Computed values

compound, symmetry, case, functional, remark, result, experiment
pyrite-type SiP2, Pa-3, "(001) surface, 8.5 Å film", DFT-PBE, -, electron work function 4.97 eV, -
ordered Sn0.5Si0.5O2, P2_1/c, "(010) face, film thickness 6.8 Å", DFT-PBEsol, -, mean nearest-neighbour distance 1.786 Å; film thickness (nucleus to nucleus) 6.474 Å; separation of the closest pair of atoms 1.685 Å, -
W3TiC2N2, P3m1, "carbon-site silicon (next to 6 W), substitution level 1/8", PET-OMAD-S (machine-learned potential), -, substitution energy E_sub 3.26 eV, -
ordered SnS0.75Se0.25, Pm, "ultrathin sheet, 2-layer stack", HSE06@PBE, -, theoretical smallest direct gap 1.399 eV, "SnS0.75Se0.25 (alloy, orthorhombic, Pnma): smallest direct gap 1.2 eV (film, UV-Vis transmission)"
ordered Mg0.25Cd0.75S, P2_1/m, "(010) face, film thickness 5.7 Å", DFT-r2SCAN, doubtful: it includes the strain energy of another functional's geometry, E_surf 0.92 J m-2, -
umangite (Cu3Se2), -, -, MACE-MPA-0 (machine-learned potential), -, ΔE_f -0.14 eV/atom, "formation enthalpy -98.9 kJ/mol, or -0.205 eV/atom (powder, 298.15 K, calorimetry)"
BiSbTe3, R3m, "ultrathin sheet, 2-layer stack", PBE+D3, -, ionisation energy 4.85 eV, -
HfNbSe2Te2, P2/m, "ultrathin sheet, 1L", rev-vdW-DF2, -, mean nearest-neighbour distance 2.698 Å; vertical distance between the top and bottom atoms 3.801 Å; lattice parameter a 3.677 Å; lattice parameter b 6.353 Å, -
ordered Sc0.5In0.5N, P4/mmm, "nitrogen-site carbon (next to 2 In and 4 Sc), substitution level 1/16", DFT-HSE06, -, theoretical widest band gap in the vicinity of the Fermi level 0.774 eV; theoretical E_LUMO − E_HOMO 0.000 eV, -
Cd2PCl, P3m1, "(11-20) face, film thickness 6.4 Å", DFT-PBE, -, EA 3.94 eV, -
B1 AlN, -, "(001) face, film thickness 6.1 Å", r2SCAN+rVV10, -, ionisation energy 5.04 eV, "AlN (P63mc): ionisation energy 9.5 eV (air-exposed epitaxial film, unchanged after sputter and anneal, synchrotron ARUPS)"
PNbS4, I-4, "(100) surface, 8.4 Å film", DFT-PBE, "doubtful: the cells may differ in a second way, such as a distortion that only some of them made, so their differences needn't come from the stated change", ionisation energy 5.87 eV, -
Ni2Ta, I4/mmm, -, DFT-PBEsol, -, N(E) within ~0.2 eV of E_F 0.441 states/eV per atom; ⟨v_F⟩ 4.173 10⁵ m/s, -
orthorhombic BaI2, -, -, DFT-PBE, -, mean atomic volume 44.3 Å³ per atom, volume 42.18 Å³/atom (diffraction)
Mn2AlSb, P21, "(001) surface, 4.9 Å film", DFT-PBE, -, N(E) within ~0.2 eV of E_F 0.611 states/eV per atom; spin polarization around the Fermi energy -40.87 %; maximum atom-resolved spin moment 3.161 μ_B, -
cristobalite-type AlPO4, I-4, "(100) face, film thickness 10.2 Å", MACE-MPA-0 (machine-learned potential), -, E_surf 1.08 J m-2, -
CuPt-ordered GaP0.5As0.5, -, "gallium-site silicon (next to 1 As and 3 P), 12.5% Si substitution", DFT-PBEsol, -, lattice parameter a 3.922 Å; unit-cell edge length c 19.15 Å; average bond length at the dopant site (4 nearest neighbors) 2.356 Å; change in average atomic volume -0.392 %, -
Ag4SrAsSb, R3m, "arsenic-site germanium, substitution level 1/4", DFT-PBEsol, -, lattice parameter a 4.596 Å; unit-cell edge length c 24.52 Å; average bond length at the dopant site (4 nearest neighbors) 2.675 Å; change in average atomic volume 0.233 %, -
ordered GaSe0.75S0.25, -, "neutral selenium on the gallium site (site 4 of 4) in a sheet, 32 atoms per supercell", DFT-PBEsol, doubtful, EA 5.20 eV, -
VWS4, C2/m, "ultrathin sheet, 1L", optB88-vdW, doubtful: it includes the strain energy of another functional's geometry, ΔE_f -1.00 eV/atom, -
PdTe2, Pa-3, "(001) surface, 6.8 Å film", DFT-r2SCAN, doubtful: it includes the strain energy of another functional's geometry, E_surf 0.21 J m-2, -
alpha-Ga, -, -, DFT-PBEsol, "doubtful: the k-mesh, or the interpolation on it, may be too coarse", lattice parameter a 4.502 Å; lattice parameter b 7.638 Å; unit-cell edge length c 4.515 Å, "a = 4.521, b = 7.662, c = 4.527 Å (293 K, on the paper's own axes)"
Ti2CaS4, P2/m, "titanium-site lead (site 2 of 2), 12.5% Pb substitution", vdW-DF2, -, N(E) within ~0.4 eV of E_F 0.648 states/eV per atom, -
cubic CsO4Cl, F-43m, "(110) surface, 11.4 Å film", DFT-PBE, "doubtful: the cells may differ in a second way, such as a distortion that only some of them made, so their differences needn't come from the stated change", ionisation energy 6.75 eV, -
Si2GeC, P6_3mc, -, AM05, -, N(E) within ~0.4 eV of E_F 0.200 states/eV per atom, -
ordered CdS0.2Se0.4Te0.4, R3m, "(11-20) face, film thickness 4.5 Å", DFT-PBE, -, mean nearest-neighbour distance 2.612 Å; film thickness (nucleus to nucleus) 3.084 Å; separation of the closest pair of atoms 2.488 Å, -
ordered Ba0.5Sr0.5Zr0.5Ti0.5O3, F-43m, -, DFT-PBEsol, doubtful: the cell and its end members may not have kept one structure, mixing enthalpy with respect to R3m BaSrTi2O6 and R3m BaSrZr2O6 -0.539 meV per atom, -
ordered NaBiSe1.5S0.5, Imm2, -, PBE+D3, "doubtful: the k-points may have missed a band edge, or a crossing of bands", theoretical electronic band gap 0.54 eV, -
Bi2Ca, Cmcm, "(001) face, film thickness 6.8 Å", DFT-r2SCAN, -, electron work function 3.97 eV, -
InAl2As3, P3m1, "(11-20) surface, 8.2 Å film", DFT-PBEsol, -, mean nearest-neighbour distance 2.471 Å; film thickness (nucleus to nucleus) 7.079 Å; separation of the closest pair of atoms 2.430 Å, -
Rb3Ge3Br2ClI6, Cm, -, DFT-PBEsol, -, theoretical density 4.302 g/cc; mean nearest-neighbour distance 2.873 Å; lattice parameter a 13.45 Å; lattice parameter b 8.257 Å; unit-cell edge length c 9.968 Å; cell angle beta (conventional cell) 93.46 degrees, -
Mn2PdNi, P4/mmm, "(110) surface, 4.1 Å film", vdW-DF-C09, doubtful: it includes the strain energy of another functional's geometry, E_surf 2.28 J m-2, -